rev-vdW-DF2 run on BrISr (space group P3m1, no. 156) finished: calculated band-gap energy = 3.87 eV [expt.: BrISr (Pnma): optical gap 5.7 eV (78 K)]
HSE06@PBE run on Cs₂N₂SeZn₃ (space group P6/mmm, no. 191) finished: calculated band-gap energy = 1.02 eV
SCAN run on HfMoRe₂S₄Se₄, two-dimensional (2D) nanosheet finished: calculated band-gap energy = 0.57 eV
PBE run on magnesium hafnate (MgHfO₃) (space group R3c, no. 161) finished: calculated band-gap energy = 5.32 eV
LDA run on Co₃Pd₂ (space group I4/mmm, no. 139), spins alternating (110) planes finished: calculated band-gap energy = 0.00 eV
optB86b-vdW run on Pb₂Pd (space group I4/mcm, no. 140), -0.5% biaxial strain in the (001) plane finished: calculated band-gap energy = 0.00 eV [expt.: unstrained Pb2Pd (C16, I4/mcm): band gap 0 eV (a metal, no gap)]
PBE run on SSeW, two-dimensional (2D) nanosheet, +3.2% biaxial strain in its plane finished: calculated band-gap energy = 1.05 eV
PBE0@PBE run on tungsten diselenide (WSe₂), two-dimensional (2D) nanosheet finished: calculated band-gap energy = 2.65 eV
r²SCAN+rVV10 run on 1T-hafnium diselenide, at 4 GPa finished: calculated band-gap energy = 0.29 eV [expt.: HfSe2 (P-3m1) at ambient pressure: band gap 1.13 eV]
PBEsol run on BrCl₅Pb₃ (space group Cmc2₁, no. 36), at 4.5 GPa finished: calculated band-gap energy = 2.61 eV
r2SCAN run on yttrium sesquicarbide (Y₂C₃) (space group I-43d, no. 220) finished: calculated band-gap energy = 0.00 eV [expt.: band gap 0 eV (a metal, no gap)]
PW91 run on Br₂CuLi, two-dimensional (2D) nanosheet, +0.5% uniaxial strain in its plane, at right angles to a shortest lattice vector finished: calculated band-gap energy = 2.30 eV